Calculated properties

Within DFT (PBE), ordered YTa0.5Nb0.5O4 in P2, #3 (-3% strain applied along the [010] axis) is found to have a lattice parameter along the a axis of 5.178 Å, a unit-cell edge length b of 5.343 Å, a cell length c of 5.381 Å, a density of 6.508 g cm⁻³, a mean nearest-neighbor separation of 1.987 Å and a shortest Nb nearest-neighbour distance of 1.860 Å.
La4Mn3O12 in R-3, #148 was studied in PBE+U, where its lattice parameter along the a axis equals 5.492 Å and its cell length c equals 26.26 Å.
NaZnGa8 in C2/m was studied in DFT (PBEsol) (remark: doubtful), where its lattice parameter along the a axis equals 11.87 Å.
Within DFT (PBEsol), CSi5 in Imm2 (at 2 GPa) is found to have a lattice parameter along the a axis of 3.517 Å, a unit-cell edge length b of 10.77 Å, a cell length c of 5.067 Å, a density of 2.638 g cm⁻³, a mean nearest-neighbor separation of 2.050 Å and a mean distance between the carbon site and the 4 closest atoms of 1.955 Å.
Fe2Rh3In in P-3m1, #164 (-1% biaxial strain parallel to (11-20)) was studied in DFT (PBEsol), where its lattice parameter along the a axis equals 4.265 Å, its cell length c equals 5.269 Å, its density equals 10.61 g cm⁻³, its mean nearest-neighbor separation equals 2.556 Å, its shortest Rh nearest-neighbour distance equals 2.526 Å and its longest Rh bond length in the first coordination shell equals 3.181 Å.
Within DFT (PBEsol), Mg6As3Bi in R-3m, #166 (+1.5% biaxial strain parallel to (0001)) is found to have a lattice parameter along the a axis of 9.289 Å, a cell length c of 10.05 Å, a density of 3.843 g cm⁻³, a mean nearest-neighbor separation of 2.691 Å, a shortest Bi nearest-neighbour distance of 2.967 Å and a longest Bi bond length in the first coordination shell of 2.967 Å.
Cs2CdSnBr5Cl in Amm2 (at 4 GPa) was studied in DFT (PBEsol), where its lattice parameter along the a axis equals 5.465 Å, its unit-cell edge length b equals 10.80 Å, its cell length c equals 10.54 Å, its density equals 4.975 g cm⁻³, its mean nearest-neighbor separation equals 2.850 Å and its shortest Cl nearest-neighbour distance equals 2.510 Å.
Experiment gives unstrained Li13Sn5 (P-3m1) a density of 3.46 g/cm³. Experiment gives unstrained Li13Sn5 (trigonal, P-3m1) a = 4.7, c = 17.12 Å. Within r2SCAN meta-GGA, Li13Sn5 in P-3m1, #164 (+0.8% strain applied along the [1-100] axis) is found to have a lattice parameter along the a axis of 4.712 Å, a cell length c of 17.04 Å, a density of 3.484 g cm⁻³, a mean nearest-neighbor separation of 2.800 Å, a shortest Li nearest-neighbour distance of 2.764 Å and a longest Li bond length in the first coordination shell of 3.417 Å.
Within rev-vdW-DF2, AlB2N3 in Cmcm (at 4 GPa) is found to have a lattice parameter along the a axis of 2.664 Å, a unit-cell edge length b of 14.34 Å, a cell length c of 6.036 Å, a density of 2.611 g cm⁻³ and a mean nearest-neighbor separation of 1.485 Å.
Within DFT (PBE), PdCo3Si2 in P-3m1, #164 (pressurized to 3 GPa) is found to have a lattice parameter along the a axis of 3.931 Å, a cell length c of 5.170 Å, a density of 8.144 g cm⁻³, a mean nearest-neighbor separation of 2.370 Å and a d_avg (Co site to first-shell neighbours) of 2.536 Å.
In the lab, Ag2Te (P21/c) shows a = 8.162, b = 4.467, c = 8.973 Å (monoclinic beta phase, P21/c setting, on the paper's own axes) and a density of 8.4 g/cm³ (hessite). β-Ag2Te in P2_1/c, #14 was studied in DFT (PBEsol), where its lattice parameter along the a axis equals 7.835 Å, its unit-cell edge length b equals 4.405 Å, its cell length c equals 8.986 Å, its density equals 8.711 g cm⁻³, its mean nearest-neighbor separation equals 2.822 Å and its lattice angle β of the conventional cell equals 122.4 °.
Within r2SCAN meta-GGA, ThIr2Si2 in P4/nmm, #129 (-1.5% biaxial strain parallel to (001)) is found to have a lattice parameter along the a axis of 4.114 Å, a cell length c of 10.08 Å, a density of 13.09 g cm⁻³, a mean nearest-neighbor separation of 2.576 Å, a shortest Si nearest-neighbour distance of 2.432 Å and a longest Si bond length in the first coordination shell of 2.438 Å.
As measured, unstrained SiO2 (quartz, P3221) has a = 4.91, c = 5.41 Å (powder, natural mineral in iron ore, XRD Rietveld refinement). As measured, unstrained SiO2 (β-quartz (low-temperature, trigonal), P3121) has a density of 2.65 g/cm³ (298 K). Within DFT (PBE), quartz (SiO2) in P3_221, #154 (+3% strain applied along the [1-100] axis) is found to have a lattice parameter along the a axis of 5.135 Å, a cell length c of 5.486 Å, a density of 2.428 g cm⁻³, a mean nearest-neighbor separation of 1.627 Å, a shortest Si nearest-neighbour distance of 1.626 Å and a longest Si bond length in the first coordination shell of 1.630 Å.
ordered Sn0.5Ge0.5O2 in Pmn2_1, #31 was studied in DFT (PBE), where its lattice parameter along the a axis equals 3.093 Å, its unit-cell edge length b equals 9.342 Å, its cell length c equals 4.633 Å, its density equals 6.335 g cm⁻³ and its mean nearest-neighbor separation equals 1.963 Å.
TeSe in C2 was studied in DFT (PBEsol), where its lattice parameter along the a axis equals 13.25 Å, its unit-cell edge length b equals 4.144 Å, its cell length c equals 7.212 Å, its density equals 6.192 g cm⁻³, its mean nearest-neighbor separation equals 2.665 Å and its lattice angle β of the conventional cell equals 122.9 °.
Within DFT (PBE), FeCoPtNi in Pmmm, #47 (-1.6% biaxial strain parallel to (001)) is found to have a lattice parameter along the a axis of 3.582 Å, a unit-cell edge length b of 3.597 Å, a cell length c of 3.801 Å, a density of 12.49 g cm⁻³, a mean nearest-neighbor separation of 2.538 Å and a shortest Pt nearest-neighbour distance of 2.538 Å.
Within PBE+U, DyGd2Au2Ga9 in C2/m is found to have a lattice parameter along the a axis of 11.15 Å, a unit-cell edge length b of 12.43 Å, a cell length c of 4.270 Å and a lattice angle β of the conventional cell of 112.1 °.
Within rev-vdW-DF2, ZrMo2SnS8 in P2 is found to have a lattice parameter along the a axis of 5.733 Å, a unit-cell edge length b of 7.192 Å, a cell length c of 5.868 Å, a density of 4.518 g cm⁻³, a mean nearest-neighbor separation of 2.441 Å and a lattice angle β of the conventional cell of 90.95 °.
Within DFT (PBEsol), HfVN2F2 in Pm is found to have a lattice parameter along the a axis of 4.774 Å, a unit-cell edge length b of 3.179 Å, a cell length c of 4.810 Å, a density of 6.721 g cm⁻³, a mean nearest-neighbor separation of 1.971 Å and a lattice angle β of the conventional cell of 90.27 °.
Within DFT (PBE), ordered Si0.625Ge0.375 in P-43m, #215 (-1.2% biaxial strain parallel to (111)) is found to have a lattice parameter along the a axis of 5.530 Å, a density of 3.519 g cm⁻³, a mean nearest-neighbor separation of 2.378 Å, a shortest Ge nearest-neighbour distance of 2.400 Å, a longest Ge bond length in the first coordination shell of 2.417 Å and a strain perpendicular to the (111) plane of 0.459 %.
A 2D sheet of TiSeTe was studied in DFT (PBE), where its lattice parameter along the a axis equals 3.642 Å, its mean nearest-neighbor separation equals 2.629 Å, its vertical height h between the lowest and highest atoms equals 3.283 Å, its shortest Ti nearest-neighbour distance equals 2.541 Å and its longest Ti bond length in the first coordination shell equals 2.805 Å.
PbGeP2 in R3m, #160 (pressurized to 6 GPa) was studied in rev-vdW-DF2, where its lattice parameter along the a axis equals 3.621 Å, its cell length c equals 24.64 Å, its density equals 6.087 g cm⁻³, its mean nearest-neighbor separation equals 2.395 Å, its shortest Ge nearest-neighbour distance equals 2.287 Å and its longest Ge bond length in the first coordination shell equals 2.343 Å.
Within DFT (PBE), In3Cu5O4 in C2 is found to have a lattice parameter along the a axis of 6.285 Å, a unit-cell edge length b of 7.398 Å, a cell length c of 9.219 Å, a density of 5.669 g cm⁻³, a mean nearest-neighbor separation of 1.982 Å and a lattice angle β of the conventional cell of 97.02 °.
HfZr2CN2 in I4mm, #107 (+0.8% biaxial strain parallel to (001)) was studied in DFT (PBE), where its lattice parameter along the a axis equals 3.285 Å, its cell length c equals 13.86 Å, its density equals 8.902 g cm⁻³, its mean nearest-neighbor separation equals 2.290 Å, its shortest Zr nearest-neighbour distance equals 2.298 Å and its longest Zr bond length in the first coordination shell equals 2.356 Å.